DFT results

## CsTlMgSnO4 (R3)
r2SCAN results
formation energy from the elements: -1.8 eV atom⁻¹

## Mn4FeGa (C2/m)
r2SCAN results
formation energy from the elements: -0.1 eV atom⁻¹

## Co2Ir3 (P6_3/mmc, no. 194), (0001) surface plane
r2SCAN results
electron work function: 5.3 eV

## fcc gold
r2SCAN results
mean atomic volume: 18 Å3/atom
measured: volume 16.96 Å³/atom (diffraction)

## Na5WSbS8 (P-4)
HSE06 results
theoretical direct band gap: 2.89 eV

## Ta2Au2C (P-3m1, no. 164)
r2SCAN results
D_calc: 16.49 g/cm3
decomposition energy ΔEd (compound minus competing phases): 15 meV per atom
cohesive energy: 6.48 eV atom⁻¹
total density of states (TDOS) at EF: 0.44 per eV per atom

## HfTi2O6 (C2/m, no. 12)
r2SCAN results
D_calc: 5.54 g/cm3
decomposition energy ΔEd (compound minus competing phases): 46 meV per atom
cohesive energy: 7.08 eV atom⁻¹

## LuPtAl (Pnma, no. 62)
r2SCAN, from the Fermi surface results
mean plasma energy ħω_p: 3.91 eV

## NaLiMgSnSe4 (I-4, no. 82), (101) surface plane
r2SCAN+rVV10 results
remark: may be polar
surface energy per unit area: 0.5 J m⁻²

## Mg5Zn2O7 (C2/m, no. 12), (401) surface plane
r2SCAN results
IP: 4.7 eV

## LaPd3S4 (Pm-3n, no. 223)
LDA results
formation energy from the elements: -1.1 eV atom⁻¹

## Ru5Si (P-62m)
r2SCAN results
spin polarization of the current (negative for minority spin): 0.00 %
minimum plasma frequency over all directions: 4.05 eV
intraband plasma frequency maximised over crystal directions: 4.37 eV
electron mean free path–resistivity product λρ_0: 9.3 10⁻¹⁶ Ω m²
ρ × λ (best axis): 8.4 10⁻¹⁶ Ω m²
ρλ figure of merit along the least favorable axis: 9.9 10⁻¹⁶ Ω m²

## Sr3CaTa2O9 (P2_1/c, no. 14)
r2SCAN results
mean atomic volume: 14 Å3/atom

## K2Hf3Pd9As3P4 (P21/m)
r2SCAN+rVV10 results
modulus of rigidity: 50 GPa
tensile modulus: 132 GPa

## rhodium aluminide (Pnma, no. 62), (001) surface plane
r2SCAN results
electron work function: 4.1 eV

## NaBa2(O2)3 (P42/mnm)
r2SCAN results
formation energy from the elements: -1.6 eV atom⁻¹

## NaBiMo2O8 (I-4, no. 82), (114) surface plane
r2SCAN+rVV10 results
surface energy per unit area: 0.6 J m⁻²

## Cu2Mo4O13 (P-1, no. 2)
r2SCAN results
formation energy from the elements: -1.8 eV atom⁻¹

## Fe4Ir3Al (Pmmm, no. 47)
r2SCAN results
net magnetization: 1.7 Bohr magnetons per atom

## 2H-YCuO2 (P6_3/mmc, no. 194)
r2SCAN+U results
Wulff-shape surface energy Σγ_hkl A_hkl/ΣA_hkl: 1.05 J m⁻²
proportion of the equilibrium particle surface occupied by the dominant facet type: 59 %
equilibrium crystal shape (ECS) flatness: 1
elongation of the Wulff shape: 1.56
Wulff shape sphericity Ψ: 0.92
5 nm particle formation energy: -2.544 eV atom⁻¹

## ScAlO3 perovskite (Pnma)
HSE06 results
net magnetization: 0.0 Bohr magnetons per atom

## Ag3F5 (C2/m, no. 12)
r2SCAN results
formation energy from the elements: -1.3 eV atom⁻¹

## Bi6TaO12 (R-3, no. 148)
r2SCAN results
net magnetization: 0.0 Bohr magnetons per atom

## ZnBe4Se5 (P2_1, no. 4)
r2SCAN+rVV10 results
modulus of rigidity: 49 GPa
tensile modulus: 122 GPa